Computed values

Task: estimate the DFT-r2SCAN result for K<sub>2</sub>SrZn<sub>2</sub>Se<sub>3</sub>S in P1 (ordered P1 structure with 41% unlike-atom pairs).
Answer: volume 27.8 Å³/atom

Q: What does DFT-r2SCAN give for ordered La<sub>2</sub>PtPdAs<sub>1.5</sub>P<sub>0.5</sub> in C2 ((001)-plane biaxial strain: +1%)?
A: The mean in-plane stress, positive in tension is 2.277 GPa.

Q: What does DFT (LDA) give for Fe<sub>6</sub>Si in R-3m (ferromagnetically ordered) (remark: doubtful: it includes the strain energy of another functional's geometry)?
A: The formation energy is -0.16 eV/atom.

Task: estimate the r²SCAN+D4 result for C<sub>4</sub>H<sub>8</sub>N<sub>10</sub>O<sub>8</sub> in P-1 (remark: doubtful).
Answer: mean electron effective mass 4.43 m_e

Task: estimate the DFT-PBEsol result for SrMnPb in P4/nmm (remark: not the ground state).
Answer: elastic constant C13 27.19 GPa, elastic constant C33 48.96 GPa, elastic constant C44 20.00 GPa, largest spin moment on one atom 3.769 μB, orbital moment of the most magnetic element 0.062 μB and Poisson's ratio (Hill average) 0.258

Task: estimate the DFT (LDA) result for RuNi<sub>3</sub> in Pm-3m.
Answer: bulk modulus 283 GPa

Task: estimate the DFT-r2SCAN result for strontium orthosilicate (Sr<sub>2</sub>SiO<sub>4</sub>) in I4/mmm.
Answer: hole mass (harmonic mean over directions) 1.165 m_e, shear modulus (Hill average) 85.49 GPa, Young's modulus (Hill average) 213.4 GPa, elastic constant C11 230.1 GPa and elastic constant C12 98.57 GPa

Task: estimate the DFT-PBEsol result for cesium tetrathioarsenate (Cs<sub>3</sub>AsS<sub>4</sub>) in I-43m.
Answer: lowest optical phonon at the zone centre (negative if imaginary) 34.87 cm⁻¹, mean electronic relative permittivity 3.773, long-wavelength refractive index (mean over directions) 1.942 and birefringence (extraordinary less ordinary index) 0.000

As measured, CuGaO2 (R-3m) has a volume of 11.32 Å³/atom (diffraction).
Task: estimate the DFT-r2SCAN result for delafossite copper gallium oxide.
Answer: volume 11.0 Å³/atom

Task: estimate the HSEsol result for a 2D slab of GaB<sub>3</sub>N<sub>2</sub>P<sub>2</sub> (+1% in-plane uniaxial strain perpendicular to the shortest lattice vector) (remark: doubtful).
Answer: ionization energy 5.79 eV

Q: What does DFT-r2SCAN give for TaNb<sub>2</sub>Ni<sub>2</sub>Al<sub>7</sub> in Cm (ε_[010] = -3%, uniaxial)?
A: The volume is 14.7 Å³/atom.

Q: What does MACE-MPA-0 (machine-learned potential) give for FeAu<sub>7</sub> in Fm-3m?
A: The shear modulus (Hill average) is 19.91 GPa, the Young's modulus (Hill average) is 56.71 GPa, the elastic constant C11 is 140.4 GPa, the elastic constant C12 is 116.5 GPa, the elastic constant C44 is 28.10 GPa and the Poisson's ratio (Hill average) is 0.424.